Computed values

According to EAM (force field), tetragonal CoAl3 (space group P4/mmm) (remark: without LO-TO splitting) has a highest phonon wavenumber at q = 0 (without LO–TO splitting) of 291 cm⁻¹.
According to PBE+D3(BJ), BiSbTe3 (space group P2/m) (+3% uniaxial strain along [010]) has a lattice constant a of 7.432 Å, a unit-cell edge length b of 4.438 Å, a unit cell dimension c of 10.30 Å, a calculated density of 7.141 g cm⁻³, an average nearest-neighbor distance ⟨dNN⟩ of 3.046 Å and a shortest Te–X distance (X in the first shell) of 2.989 Å.
At the DFT-PBEsol level, PtSe (space group P63/mmc) shows a mean density of states in a window of roughly ±0.2 eV centred on EF of 0.552 states/eV per atom and a relative energy vs. the P42/m polymorph of 205.1 meV/atom.
At the DFT-r2SCAN level, rhombohedral Ru2CoNi2Si10 (space group R3m) shows a V/N of 13.6 Å^3/atom.
According to DFT-PBE, Sr2HfRuO6 (space group P4/mmm) (+3% biaxial strain in the (110) plane, other dimensions held) (remark: doubtful) has a strain energy of 27.79 meV/atom.
At the DFT-PBEsol level, tetragonal titanium dioxide (space group P4_2/nmc) (remark: doubtful: the cell is unstable against strain in DFT) shows an elastic tensor component C11 of 299.2 GPa, an elastic tensor component C12 of 330.9 GPa, an elastic tensor component C13 of 67.39 GPa, an elastic tensor component C33 of 193.6 GPa and an elastic tensor component C44 of -152.0 GPa.
At the optB88-vdW level, hexagonal ZnBi5 (space group P-62m) (pressure: 6 GPa) (remark: doubtful) shows a mean density of states in a window of roughly ±0.2 eV centred on EF of 0.519 states/eV per atom.
According to PET-OMAD-S (machine-learned potential), tetragonal Ba2Sb (space group I4/mmm) has an elastic tensor component C44 of 11.27 GPa, a polycrystalline Poisson's ratio ν (Hill average) of 0.253, a polycrystalline P-wave velocity of 2.871 km s⁻¹, a vt (polycrystal) of 1.651 km s⁻¹ and a Debye characteristic temperature from elastic data of 158.0 K.
As measured, unstrained AlN (P63mc) has a volume of 10.43 Å³/atom (diffraction). According to DFT-PBE, layered hexagonal aluminum nitride (under biaxial strain of +1.5% in the (10-10) plane) has a V/N of 10.1 Å^3/atom.
In experiments on GaN (P63mc) at ambient pressure, the volume is 11.52 Å³/atom (diffraction). According to DFT (LDA), wurtzite GaN (space group P63mc) (at 8 GPa) has a V/N of 10.8 Å^3/atom.
According to SevenNet-l3i5 (machine-learned potential), an atomically thin sheet of BiSbSe3 has an enthalpy of formation of -0.33 eV atom⁻¹.
According to DFT-PBE, tetragonal distrontium rhodate (space group I4/mmm) (pressure: 6 GPa) has a V/N of 13.4 Å^3/atom.
At the DFT-PBEsol level, tetragonal PbSi2Ge3 (space group I-4m2) (constrained to the SnSi2Ge3 lattice) (remark: doubtful) shows a mean density of states in a window of roughly ±0.2 eV centred on EF of 0.061 states/eV per atom.
According to PET-OMAD-S (machine-learned potential), HfWO4 (space group Pmmm) has a softest optical mode frequency at q = 0 (negative if unstable) of 42.45 cm⁻¹.
At the MACE-MPA-0 (machine-learned potential) level, cubic ordered Mg0.75Zn0.25O (space group Pm-3m) shows a bulk elastic modulus of 157 GPa.
According to DFT-r2SCAN, trigonal GaAl2As2Sb (space group P3m1) has an elastic tensor component C13 of 32.31 GPa, an elastic tensor component C33 of 138.0 GPa, an elastic tensor component C44 of 35.05 GPa, a polycrystalline Poisson's ratio ν (Hill average) of 0.247, an empirically predicted hardness HV of 6.014 GPa and a polycrystalline P-wave velocity of 5.203 km s⁻¹.